Simulation summary

We ran HSE06+D3 on triclinic sulfur dioxide (P1, no. 1) (remark: doubtful: two programs disagree under rVV10) and found that its mean atomic volume is 19.7 Å³ per atom. Measurements on SO2 (Aea2) find a volume of 18.45 Å³/atom (143 K, diffraction).
We ran r²SCAN+D3(BJ)-ATM on orthorhombic Ca2 S1 Te3 Th1 (Amm2, no. 38) and found that its mean atomic volume is 34.1 Å³ per atom.
When B19 TiPt (Pmma, no. 51) is calculated with r2SCAN meta-GGA, the mean atomic volume is 15.4 Å³ per atom. When TiPt (Pm-3m) is measured, the volume is 16.26 Å³/atom (diffraction).
When hexagonal dihafnium selenide (P6₃/mmc, no. 194) is calculated with HISS, the mean atomic volume is 20.7 Å³ per atom.
We ran HSE06 hybrid DFT on cubic In1 Rh2 Zn1 (Fm3̄m, no. 225) and found that its mean atomic volume is 14.9 Å³ per atom.
We ran SCAN+rVV10 on trigonal Au3 In2 Ni1 (P3̄m1, no. 164) and found that its mean atomic volume is 17.1 Å³ per atom.
We ran DFT (PBEsol) on cubic Au1 Ga1 Zr1 (F4̄3m, no. 216) and found that its mean atomic volume is 20.1 Å³ per atom.
When tetragonal germanium disulfide (I4̄2d, no. 122) (-1.5% (001) biaxial strain) is calculated with HISS, the mean atomic volume is 23.6 Å³ per atom. When unstrained GeS2 (I-42d) is measured, the volume is 22.88 Å³/atom (diffraction).
We ran GAM on Ga2AsSb (P3m1) and found that its mean atomic volume is 28.2 Å³ per atom.
We ran r2SCAN meta-GGA on Cd2Hg2SeS2Te (Pm) (-2% uniaxial strain along [010]) and found that its mean atomic volume is 28.6 Å³ per atom.
We ran mBEEF on Ba2HfSe4 (I4/mmm) and found that its mean atomic volume is 31.3 Å³ per atom.
We ran r2SCAN meta-GGA on tetragonal Cu1 Hf1 Zn6 (P4/mmm, no. 123) and found that its mean atomic volume is 14.5 Å³ per atom.
When monoclinic Al1 Fe2 Pt2 (C2/m, no. 12) is calculated with DFT (PBEsol), the mean atomic volume is 13.4 Å³ per atom.
We ran SOGGA11 on CaHfIr (P4/nmm) and found that its mean atomic volume is 25.7 Å³ per atom.
We ran PET-OMAD-S (machine-learned potential) on tetragonal As1 Li2 S4 Zn1 (I4̄2m, no. 121) and found that its mean atomic volume is 20.1 Å³ per atom.
When hexagonal Ni5 Ta1 (P6̄2m, no. 189) (uniaxial strain ∥ [0001]: -4.5%) is calculated with DFT (PBEsol), the mean atomic volume is 11.2 Å³ per atom.
When SrIr2Ge2 (Fmmm) is calculated with DFT (PBEsol), the mean atomic volume is 18.6 Å³ per atom.
When monoclinic Hf1 Si6 Ta1 Ti1 (P2, no. 3) is calculated with DFT (PBEsol), the mean atomic volume is 14.6 Å³ per atom.
When trigonal Al1 Ga5 In2 P8 (P3m1, no. 156) is calculated with GFN1-xTB (tight binding), the mean atomic volume is 23.1 Å³ per atom.
We ran DFT-LDA on triclinic Ga1 P1 S2 Se1 Te1 (P1, no. 1) and found that its mean atomic volume is 24.1 Å³ per atom.
When hexagonal Ge1 Si1 (P6̄m2, no. 187) is calculated with SCAN+rVV10, the mean atomic volume is 21.0 Å³ per atom.
When Al4CN2O (I-42m) is calculated with PET-OMAD-S (machine-learned potential), the mean atomic volume is 10.9 Å³ per atom.
We ran r²SCAN+SOC on hexagonal Al3 Au1 Ca3 Ge2 (P6̄2m, no. 189) and found that its mean atomic volume is 20.6 Å³ per atom.
When rhombohedral Cd2 S2 Te3 Zn3 (R3m, no. 160) (under 1 GPa pressure) is calculated with Stillinger-Weber (force field), the mean atomic volume is 26.3 Å³ per atom.